DFT results

| Formula | Space group | Case | Method | Remark | Result | observed |
|---|---|---|---|---|---|---|
| PdLi$_{2}$Sb | #216 | - | r2SCAN-L | - | DOS near E$_{F}$ (about ±0.2 eV) 0.330 states/eV per atom; Fermi velocity averaged over the Fermi surface 7.667 10⁵ m/s | - |
| Sn$_{2}$ZrSe$_{4}$Te$_{2}$ | #156 | (0001) in-plane biaxial strain of +1.5% | r2SCAN+D3(BJ) | - | DOS near E$_{F}$ (about ±0.2 eV) 0.096 states/eV per atom; energy difference ΔE with respect to the unstrained lattice 3.600 meV atom⁻¹; average of the two in-plane principal stresses (tension taken as positive) 1.402 GPa | - |
| CuRu$_{5}$MoW | #38 | in the unit cell of WMoRu$_{5}$Ag | hybrid DFT (HSE06) | - | DOS near E$_{F}$ (about ±0.2 eV) 0.562 states/eV per atom | - |
| V$_{2}$C | #166 | - | r2SCAN+rVV10 | - | DOS near E$_{F}$ (about ±0.2 eV) 0.869 states/eV per atom; Fermi velocity averaged over the Fermi surface 2.421 10⁵ m/s | - |
| MoV$_{5}$ | #65 | - | r2SCAN+rVV10 | - | DOS near E$_{F}$ (about ±0.2 eV) 1.348 states/eV per atom | - |
| BaPt2Cu3 | P6/mmm | - | DFT-PBEsol | - | DOS near E$_{F}$ (about ±0.2 eV) 0.336 states/eV per atom; G$_{VRH}$ 46.22 GPa; E$_{Hill}$ 122.6 GPa; second-order elastic constant C$_{11}$ 150.2 GPa; second-order elastic constant C$_{12}$ 81.47 GPa; second-order elastic constant C$_{13}$ 99.30 GPa | - |
| HfNbMo2N4 | P2/m | on the lattice of HfZrMo2N4 | AM05 | - | DOS near E$_{F}$ (about ±0.2 eV) 0.428 states/eV per atom | - |
| NbTaV | #156 | in the unit cell of TiTaNb | hybrid DFT (HSE06) | - | DOS near E$_{F}$ (about ±0.2 eV) 1.231 states/eV per atom; Fermi velocity averaged over the Fermi surface 3.290 10⁵ m/s | - |
| orthorhombic SnAg$_{3}$ | - | +2% (001) biaxial strain, out-of-plane dimension fixed | DFT-PBEsol | - | DOS near E$_{F}$ (about ±0.2 eV) 0.256 states/eV per atom; energy difference ΔE with respect to the unstrained lattice 9.387 meV atom⁻¹; average of the two in-plane principal stresses (tension taken as positive) 3.862 GPa | - |
| PtTaZr | #129 | - | hybrid DFT (HSE06) | - | DOS near E$_{F}$ (about ±0.2 eV) 0.381 states/eV per atom; G$_{VRH}$ 61.61 GPa; E$_{Hill}$ 165.1 GPa; second-order elastic constant C$_{11}$ 273.7 GPa; second-order elastic constant C$_{12}$ 108.5 GPa; second-order elastic constant C$_{13}$ 136.6 GPa | - |
| NbTa$_{3}$AsN$_{3}$ | #8 | - | optB88-vdW | - | DOS near E$_{F}$ (about ±0.2 eV) 0.068 states/eV per atom | - |
| tetragonal Cu₂TaScCa | I-4m2, No. 119 | - | optB88-vdW | doubtful: it relaxed to a cell whose proportions differ from the given one's by over 8% | DOS near E$_{F}$ (about ±0.2 eV) 1.413 states/eV per atom | - |
| CdCu$_{2}$Sr$_{2}$O$_{2}$S$_{2}$ | #139 | in the unit cell of Sr$_{2}$Cu$_{2}$ZnO$_{2}$S$_{2}$ | MS2 | - | DOS near E$_{F}$ (about ±0.2 eV) 0.037 states/eV per atom | - |
| Pd$_{2}$TiMg | #225 | - | rSCAN | - | DOS near E$_{F}$ (about ±0.2 eV) 0.769 states/eV per atom; Fermi velocity averaged over the Fermi surface 4.189 10⁵ m/s | - |
| cubic ReO$_{3}$ | - | pressure: 3 GPa | SOGGA | - | DOS near E$_{F}$ (about ±0.2 eV) 0.212 states/eV per atom; Fermi velocity averaged over the Fermi surface 8.952 10⁵ m/s; polarization-averaged intraband plasma energy 5.835 eV; directionally averaged resistivity–mean free path product 12.93 10⁻¹⁶ Ω m² | ReO3 (Pm-3m): plasma energy 5.5 eV (by Drude analysis of optical data, on a bulk sample) |
| PbBeSb$_{2}$ | #122 | +2% (100) biaxial strain, out-of-plane dimension fixed | DFT (r2SCAN) | - | DOS near E$_{F}$ (about ±0.2 eV) 0.100 states/eV per atom; energy difference ΔE with respect to the unstrained lattice 7.409 meV atom⁻¹; average of the two in-plane principal stresses (tension taken as positive) 1.932 GPa | - |
| WP$_{2}$ | #36 | (001) in-plane biaxial strain of -1% | r2SCAN+SOC | - | DOS near E$_{F}$ (about ±0.2 eV) 0.161 states/eV per atom; energy difference ΔE with respect to the unstrained lattice 3.891 meV atom⁻¹; average of the two in-plane principal stresses (tension taken as positive) -4.317 GPa | - |
| SrLa2Zn3 | P4/mmm | - | DFT-PBEsol | - | DOS near E$_{F}$ (about ±0.2 eV) 0.815 states/eV per atom; G$_{VRH}$ 25.40 GPa; E$_{Hill}$ 63.63 GPa; second-order elastic constant C$_{11}$ 65.60 GPa; second-order elastic constant C$_{12}$ 33.04 GPa; second-order elastic constant C$_{13}$ 29.69 GPa | - |
| Sr2TiNbO6 | I4/m | +3% uniaxial strain along [110], other dimensions held | hybrid DFT (HSE06) | - | DOS near E$_{F}$ (about ±0.2 eV) 0.197 states/eV per atom | - |
| VGa | Cmcm | - | PBEsol+SOC | - | DOS near E$_{F}$ (about ±0.2 eV) 0.572 states/eV per atom | - |
| 1T-TiS$_{2}$ | #164 | under uniaxial strain of -2% in the [11$\bar{2}$0] direction | rVV10 | - | DOS near E$_{F}$ (about ±0.2 eV) 0.160 states/eV per atom; Fermi velocity averaged over the Fermi surface 2.675 10⁵ m/s; energy difference ΔE with respect to the unstrained lattice 3.109 meV atom⁻¹; stress along the uniaxial loading direction (positive for tension) -2.572 GPa | - |
| Ga$_{2}$Cu$_{4}$Y | #139 | in the unit cell of YCu$_{4}$Al$_{2}$ | TM | - | DOS near E$_{F}$ (about ±0.2 eV) 0.347 states/eV per atom | - |
| Pb$_{2}$Ag$_{2}$ScCa | #164 | - | r2SCAN+rVV10 | - | DOS near E$_{F}$ (about ±0.2 eV) 0.463 states/eV per atom | - |
| Au$_{5}$Sr | #191 | - | DFT-PBEsol | doubtful | DOS near E$_{F}$ (about ±0.2 eV) 0.396 states/eV per atom | - |